Simulation summary

CH₃N₃O₂S (space group P1̄, triclinic) by r²SCAN+D3(BJ) → unit cell dimension a 5.598 Å, lattice parameter b 5.936 Å, c 7.413 Å, mass density 1.811 g cm⁻³, mean NN distance 1.214 Å; vs measured: a = 5.624, b = 5.95, c = 7.633 Å (single crystal, 120 K, single-crystal X-ray diffraction, on the paper's own axes)
AgAlTe₄Zr (space group I4̄, tetragonal) by DFT-HSE06 → calculated bandgap energy 1.60 eV
LaOsSbO6 (space group P312) by vdW-DF-cx → ΔH_f -2.01 eV atom⁻¹
Al₄As₃Ga₂P₃ (space group Cm, monoclinic) by r²SCAN+D4 (remark: doubtful: it includes the strain energy of another functional's geometry) → ΔH_f -0.60 eV atom⁻¹
Cs₂PbS₄Zn₂ (space group C2/m, monoclinic) by DFT-HSE06 → calculated bandgap energy 2.36 eV
V6CoPd (space group Pm-3) by DFT-PBEsol → V/N 12.8 Å³/atom
CoHf₃SSeTi₃ (space group P6̄, hexagonal) by HISS+SOC → D(E) averaged from about 0.2 eV below to about 0.2 eV above E_F 0.366 states/eV per atom
RhRu₆ (space group R3̄m, rhombohedral) by PET-OMAD-S (machine-learned potential) → Hill-averaged shear modulus G_H 200.9 GPa, VRH-averaged elastic modulus E 497.5 GPa, stiffness matrix element C11 605.6 GPa, stiffness matrix element C12 188.5 GPa, stiffness matrix element C13 160.3 GPa, stiffness matrix element C33 623.4 GPa
monoclinic CdO₃Si by PBEsol+D3 → hole effective mass m_h* harmonically averaged over directions 3.352 m_0
ordered Ba₀.₅Ca₀.₅SnO₃ (space group Amm2, orthorhombic) by rigid-ion Morse (force field) → V/N 13.5 Å³/atom
ordered Cd₀.₂Zn₀.₈S₀.₄Se₀.₆ (space group I4̄m2, tetragonal) by PBEsol+D3(BJ) → calculated min. direct gap 1.422 eV
C₆Cl₃F₃ (space group C2/c, monoclinic) by r²SCAN0 → calculated min. direct gap 5.894 eV
ordered Rb₀.₅K₂.₅P (space group P3m1, trigonal) by HSEsol → calculated bandgap energy 0.77 eV
In3AlN2As2 (space group Pmm2) by DFT (LDA) (remark: doubtful: it includes the strain energy of another functional's geometry) → ΔH_f -0.16 eV atom⁻¹
MgV5O12 (space group C2) by r²SCAN+D3(BJ)-ATM → magnetization M 0.17 Bohr magnetons per atom
C₆H₄ClN₃ (space group P1̄, triclinic), P = 0.5 GPa by rVV10 → V/N 10.1 Å³/atom; vs measured: C6H4ClN3 (P-1) at ambient pressure: volume 10.63 Å³/atom (100 K, diffraction)